Simulation summary

When monoclinic Cd₂SSe [C2/m] ((100) in-plane biaxial strain of -1.5%) is calculated with WC, the volume is 20.6 Å³ per atom.
We ran vdW-DF-cx on ZnSiN2 [P-6m2] and found that its density of states within about 0.2 eV of the Fermi level is 0.271 states/eV per atom and its mean Fermi velocity is 5.077 10⁵ m/s.
When Li5Co5B2 [F-43m] is calculated with DFT (PBE), the lattice constant a is 10.04 Å.
When Ti6ZnSn [P-6m2] (-0.5% biaxial strain in the (11-20) plane) is calculated with HSE06 hybrid DFT, the computed band gap is 0.00 eV.
We ran HSE06 hybrid DFT on TiSnS4 [Pc] (remark: doubtful: the k-points may have missed a band edge, or a crossing of bands) and found that its computed band gap is 0.55 eV.
We ran r2SCAN meta-GGA on rhombohedral Sn₂Cu₃Pd₃ [R3̄m] and found that its density of states within about 0.2 eV of the Fermi level is 0.320 states/eV per atom.
When Cu2InScO4 [P-3m1] is calculated with r2SCAN meta-GGA, the volume is 13.2 Å³ per atom.
We ran DFT-LDA on orthorhombic In₄N₃As [Pmm2] (under 5 GPa) and found that its volume is 17.1 Å³ per atom.
We ran DFT (PBEsol) on tetragonal BaTiO3 [P4mm] (+0.5% uniaxial strain along [001]) and found that its volume is 12.8 Å³ per atom. Experimentally, unstrained BaTiO3 (P4mm) has a volume of 12.86 Å³/atom (diffraction).
We ran GFN1-xTB (tight binding) on orthorhombic Al₃GaAs₄ [Amm2] ((100) in-plane biaxial strain of -2.4%) and found that its lowest optical phonon at the zone centre (negative if imaginary) is 29.15 cm⁻¹.
We ran DFT (PBEsol) on tetragonal Al₂CuTi [P4/mmm] (remark: without LO-TO splitting) and found that its highest zone-center phonon frequency is 381 cm⁻¹.
We ran PET-MAD-S 1.6 (machine-learned potential) on monoclinic Al₄PAs₃ [Cm] (remark: without LO-TO splitting) and found that its highest zone-center phonon frequency is 407 cm⁻¹.
When rhombohedral TaCr₃Tl₂O₈ [R3̄m] is calculated with r2SCAN meta-GGA, the net magnetic moment is 0.00 μB per atom.
When monoclinic Pt₂GeSi [P2₁/m] is calculated with DFT (PBE), the volume is 16.2 Å³ per atom.
When LiInTe2 [R-3m] is calculated with SevenNet-l3i5 (machine-learned potential), the lowest optical phonon at the zone centre (negative if imaginary) is 31.33 cm⁻¹.
We ran DFT (PBEsol) on rhombohedral SnZn₂GeO₆ [R3] (remark: doubtful: it includes the strain energy of another functional's geometry) and found that its formation energy is -1.59 eV per atom.
We ran DFT (PBEsol) on orthorhombic InScYN₃ [Cmcm] and found that its energy relative to the I4mm order is 8.301 meV/atom.
When HfZr2TaSi4 [Pmm2] is calculated with DFT (PBEsol), the density of states within about 0.2 eV of the Fermi level is 0.478 states/eV per atom.
When monoclinic Co₃Fe₅B₄ [Cm] ((010) in-plane biaxial strain of -1.6%) is calculated with DFT-LDA, the lattice constant a is 6.819 Å, the lattice constant b is 4.163 Å, the lattice constant c is 6.878 Å, the density is 8.493 g/cm³, the mean distance to the nearest neighbour is 2.067 Å and the shortest distance from Co to its first shell of neighbours is 2.068 Å.
We ran rSCAN on tetragonal HfTi₂PbO₆ [P4/mmm] (remark: doubtful: it includes the strain energy of another functional's geometry) and found that its formation energy is -2.63 eV per atom.
When rhombohedral TlMo₆Te₈ [R3̄] (constrained to the Mo₆TlSe₈ lattice) is calculated with r2SCAN meta-GGA, the density of states within about 0.4 eV of the Fermi level is 0.397 states/eV per atom.
We ran PBE+U on orthorhombic MnMgBO₄ [Ccc2] and found that its largest spin moment on one atom is 3.840 μB.
We ran MACE-MPA-0 (machine-learned potential) on GaB3As4 [R3m] and found that its formation energy is 0.07 eV per atom.
When an atomically thin sheet of Zr₂TiS₆ (in-plane uniaxial ε = -2.4%, ⊥ shortest lattice translation) is calculated with DFT (PBEsol), the electron affinity is 5.61 eV.